1. orthorhombic ordered Mg0.75Zn0.25S (Pmn2_1, No. 31): r²SCAN ρ_calc 2.52 g/cc, energy relative to competing phases 26 meV per atom, atomisation energy per atom 3.78 eV per atom
2. tetragonal ScNi4P2 (P4_2/mnm, No. 136): phonons alone in r²SCAN, at 300 K conduction-electron mean free path at 300 K calculated with r2SCAN plus any correction for spin-orbit interaction 4.0 nm, resistivity due to electron-phonon scattering at 300 K 44.31 μΩ-cm
3. B2 YRh: r²SCAN+rVV10 atomic volume 19.7 Å³ per atom; vs lab value: volume = 19.77 Å³/atom (diffraction)
4. Cd2SeS (Pna21), temperature: 300, mass of: Cd, mass: 24.3: Boltzmann equation in r²SCAN, with Cd's mass set to 24.3 average lattice thermal conductivity at 300 K (BTE, r2SCAN) with the atomic mass of one element changed 6.15 W m⁻¹ K⁻¹, largest eigenvalue of κ_lat (r2SCAN, phonon BTE, T = 300 K, one element's mass altered) 6.85 W m⁻¹ K⁻¹, smallest principal component of the lattice thermal conductivity tensor at 300 K from the Boltzmann transport equation with r²SCAN and a modified mass for one element 5.76 W m⁻¹ K⁻¹, κL,max/κL,min at 300 K (r²SCAN, BTE, mass of one element modified) 1.19, mean phonon thermal conductivity of the isotopically pure crystal at 300 K from the Boltzmann transport equation in r2SCAN, with the mass of one element altered 6.27 W m⁻¹ K⁻¹, mean relative phonon linewidth at 300 K (BTE, r2SCAN, one element's mass changed) 1.75 %
5. rhombohedral In6WO12 (R-3, No. 148): r²SCAN κL along a at 300 K (BTE, r2SCAN) 3.24 W m⁻¹ K⁻¹, b-axis lattice thermal conductivity at 300 K from the Boltzmann transport equation with r2SCAN 3.24 W m⁻¹ K⁻¹, c-axis κ_lat at 300 K from first-principles Boltzmann transport (r²SCAN) 4.05 W m⁻¹ K⁻¹, phonon mean-free-path at a normalised accumulated thermal conductivity of 0.5 at 300 K (Peierls–Boltzmann equation, r²SCAN) 38.2 nm, direction-averaged phonon thermal conductivity of the isotopically pure crystal at 300 K from the Boltzmann transport equation with r2SCAN 3.51 W m⁻¹ K⁻¹, four-phonon scattering fraction for heat-carrying modes at 300 K from the Boltzmann transport equation with r2SCAN 6.6 %
6. trigonal ordered Hf0.375Zr0.625N (P-3m1, No. 164): r²SCAN formation energy per atom -1.97 eV per atom
7. tetragonal Mn8Ir (I4/mmm, No. 139): r²SCAN bulk modulus K 89 GPa
8. CuGaGeS4 (I-4): r²SCAN calculated electronic band gap 1.89 eV